## BaIn (#63)
rMS-RPBEl results
remark: doubtful: it includes the strain energy of another functional's geometry
ΔE relative to P$\bar{1}$: 27.79 meV atom⁻¹

## Cd$_{3}$Zn$_{5}$S$_{6}$Te$_{2}$ (#156), biaxial ε$_{∥}$ = +1.6%, (0001) plane
Stillinger-Weber (force field) results
average volume per atom: 24 Å^3/atom

## NaScS$_{2}$ (#194)
r2SCAN meta-GGA results
calculated direct gap E$_{g}$,dir: 2.708 eV

## C$_{20}$H$_{10}$N$_{2}$ (#2)
PBEsol+D3 results
average volume per atom: 9 Å^3/atom
measured: volume 10.24 Å³/atom (100 K, diffraction)

## RbYS2 (R-3m), +2.4% shear strain between [11-20] and [0001]
GGA-PBEsol results
calculated direct gap E$_{g}$,dir: 2.798 eV

## LiAs$_{3}$O$_{8}$ (#12), biaxial ε$_{∥}$ = -3%, (001) plane
G0W0+BSE results
binding energy of the lowest zero-momentum exciton: 0.694 eV
lowest bright exciton energy: 4.409 eV
index of refraction n at a wavelength of 589 nm accounting for electron-hole attraction: 1.800

## Y2Pt4ZnPb3 (P-4m2)
DFT-LDA results
average DOS within approximately ±0.2 eV of the Fermi level: 0.510 states/eV per atom

## Bi$_{2}$InSe$_{4}$Cl (#12)
GGA-PBEsol results
remark: without LO-TO splitting
highest phonon wavenumber at q = 0 (without LO–TO splitting): 184 cm^-1

## Sn$_{2}$BiGaSe$_{2}$S$_{3}$ (#8)
HSE06 hybrid DFT results
calculated band gap: 1.0 eV

## RuCu$_{2}$Al$_{3}$ (#164)
vdW-DF-cx results
average DOS within approximately ±0.2 eV of the Fermi level: 0.306 states/eV per atom

## YNi$_{2}$Sb (#194)
GGA-PBEsol results
E$_{form}$: -0.6 eV atom⁻¹

## RbNaMgCdBi$_{2}$ (#25)
GGA-PBEsol results
average volume per atom: 33 Å^3/atom

## ZrS$_{3}$ (#11), [001]–[010] shear strain: +4.5%
HSE06+D3 results
calculated direct gap E$_{g}$,dir: 2.025 eV
directionally averaged hole effective mass (harmonic mean): 0.783 mₑ
strain energy per atom: 1.377 meV atom⁻¹
shear stress σ$_{s}$: 0.453 GPa
measured: unstrained ZrS3 (P21/m): hole mass 0.49 m_e (along a, nano-ARPES); unstrained ZrS3 (ZrSe3 type, P21/m): smallest direct gap 2.57 eV (single crystal, E perpendicular to b, optical absorption)

## Ag$_{2}$SnSiTe$_{4}$ (#40)
PET-MAD-S 1.6 (machine-learned potential) results
average volume per atom: 34 Å^3/atom

## Ca$_{2}$BiInS$_{5}$ (#36), pressure: 6 GPa
r2SCAN meta-GGA results
directionally averaged hole effective mass (harmonic mean): 0.648 mₑ

## Cs2GeI4 (I4/mmm)
HSE06 hybrid DFT results
calculated direct gap E$_{g}$,dir: 1.244 eV

## CoNi3S4 (P-43m)
PET-OMat-S (machine-learned potential) results
lowest zone-centre optic mode frequency (negative when imaginary): 102.1 cm^-1

## C$_{8}$H$_{12}$Cl$_{4}$N$_{4}$O$_{2}$V$_{2}$ (#2)
r2SCAN+D3(BJ) results
lattice constant a: 6.739 Å
b: 7.782 Å
c-axis length: 8.606 Å
mass density: 1.775 g/cm3
average nearest-neighbor distance: 1.326 Å
shortest Cl nearest-neighbour distance: 2.342 Å
measured: a = 7.024, b = 8.139, c = 8.712 Å (single crystal, 120 K, single-crystal X-ray diffraction, on the paper's own axes)

## Au$_{3}$SiTe$_{4}$ (#121)
PET-OMat-S (machine-learned potential) results
remark: without LO-TO splitting
highest phonon wavenumber at q = 0 (without LO–TO splitting): 285 cm^-1

## Zr2Pd2InP (I-42d)
GGA-PBEsol results
average volume per atom: 19 Å^3/atom

## CaGaF5 (C2/m)
GGA-PBEsol results
remark: doubtful: it relaxed to a cell whose proportions differ from the given one's by over 8%
average volume per atom: 14 Å^3/atom

## Mg$_{3}$BN$_{3}$ (#123), uniaxial strain ε = +0.5% along [001]
MS1 results
average volume per atom: 11 Å^3/atom
measured: unstrained Mg3BN3 (P63/mmc): volume 12.46 Å³/atom (diffraction)

## C$_{13}$H$_{10}$N$_{4}$O$_{5}$ (#5), pressure: 1.5 GPa
r2SCAN+D3(BJ) results
remark: doubtful
electron effective mass m*: 3.00 mₑ

## CCl$_{3}$F$_{3}$Ge (#12)
DFT-LDA results
directionally averaged hole effective mass (harmonic mean): 2.157 mₑ